First-principles data

r2SCAN+U gives monoclinic Pb2CrF7 (P2_1/c, monoclinic) (remark: without LO-TO splitting) a highest Γ-point phonon frequency of 562 cm^-1.

r2SCAN+rVV10 predicts that monoclinic Ca6Sb2AsP (P2_1/c, monoclinic) (remark: without LO-TO splitting) has a highest Γ-point phonon frequency of 305 cm^-1.

r2SCAN+U gives rhombohedral Mg2TaVO6 (R3, rhombohedral) (remark: without LO-TO splitting) a highest Γ-point phonon frequency of 794 cm^-1.

r2SCAN+U predicts that tetragonal MgGaVO4 (P4_122, tetragonal) (remark: without LO-TO splitting) has a highest Γ-point phonon frequency of 725 cm^-1.

r2SCAN+rVV10 predicts that orthorhombic AgInSeS (I2_12_12_1, orthorhombic) (remark: without LO-TO splitting) has a highest Γ-point phonon frequency of 314 cm^-1.

DFT-r2SCAN predicts that BaSrGeO4 (P21/m) (remark: has imaginary modes; without LO-TO splitting) has a highest Γ-point phonon frequency of 744 cm^-1.

DFT-r2SCAN gives orthorhombic NaCaAsO4 (Pnma, orthorhombic) (remark: without LO-TO splitting) a highest Γ-point phonon frequency of 884 cm^-1.

r2SCAN+U predicts that rhombohedral CeCr(BO3)2 (R-3, rhombohedral) (remark: without LO-TO splitting) has a highest Γ-point phonon frequency of 1250 cm^-1.

DFT-r2SCAN predicts that H-lanthanum orthoborate (remark: without LO-TO splitting) has a highest Γ-point phonon frequency of 1273 cm^-1.

DFT-r2SCAN predicts that rhombohedral MgS (magnesium monosulfide) (R3m, rhombohedral) (remark: without LO-TO splitting) has a highest Γ-point phonon frequency of 378 cm^-1. In experiments on MgS (Fm-3m), the highest zone-centre phonon is 240 cm⁻¹ (infrared spectroscopy).

DFT-r2SCAN gives cubic TiRuAl2 (F-43m, cubic) (remark: without LO-TO splitting) a highest Γ-point phonon frequency of 386 cm^-1.

r2SCAN+rVV10 gives rhombohedral cesium triiodogermanate (remark: without LO-TO splitting) a highest Γ-point phonon frequency of 134 cm^-1.